First-principles data

Task: estimate the r2SCAN+rVV10 result for a (111) slab of RhAu7 (Fm-3m, No. 225).
Answer: specific surface energy 1.33 J/m²

Q: What does HSE06+D3 give for CuAlP2S6 (R3, No. 146)?
A: The theoretical electronic band gap is 3.45 eV.

Task: estimate the r²SCAN result for ZrCoGa (P-62m).
Answer: current spin polarization (I_maj − I_min)/(I_maj + I_min) 9 %, min. plasma freq. over all directions 2.08 eV, highest Drude plasma frequency along any direction 3.15 eV, resistivity × mean free path (ρλ) 21.7 10⁻¹⁶ Ω m², ρλ along the best axis 15.1 10⁻¹⁶ Ω m² and ρ × λ (worst-case axis) 27.9 10⁻¹⁶ Ω m²

Q: What does HSE06 with spin-orbit coupling where it matters, averaged at 300 K, over all directions give for zinc-blende MgSe (F-43m, No. 216)?
A: The direction-averaged hole mass from HSE06 is 1.39 m0.

Task: estimate the an optimally tuned hybrid (PBE-based) result for orthorhombic AgGaS2.
Answer: tuned short-range Fock exchange fraction α 28.2 % and position variance ⟨r²⟩ − ⟨r⟩² of the tuning Wannier function 2.08 Å²

Task: estimate the r2SCAN+rVV10 result for Bi23WTe24Se24 (P1, No. 1).
Answer: theoretical electronic band gap 0.00 eV

Task: estimate the r²SCAN result for MgPd7As2 (I4/mmm, No. 139).
Answer: K_0 148 GPa

Task: estimate the r2SCAN+rVV10 result for the (010) surface of NaPH2 (C2/c).
Answer: specific surface energy 0.19 J/m²

Q: What does r²SCAN give for Sc4SiN3 (P63/mmc)?
A: The rigidity modulus is 124 GPa and the Young's modulus is 298 GPa.

Task: estimate the the study of adsorption in HSE06 (starting from r2SCAN's structures) result for a (310) slab of ScZr4N4 (I4/m, No. 87).
Answer: HSE06 adsorption energy of H -0.62 eV

Task: estimate the r²SCAN result for perovskite PbRuO3 (Pnma).
Answer: K_0 192 GPa
When it is measured, the bulk modulus is 189.8 GPa (orthorhombic perovskite Pbnm, powder, 300 K, synchrotron XRD in diamond anvil cell).

Q: What does r²SCAN give for the F interstitial in HgCd2O3 (R-3m, No. 166) (remark: may include the filling of a band)?
A: The single-atom fluorine binding energy in the host is 1.08 eV.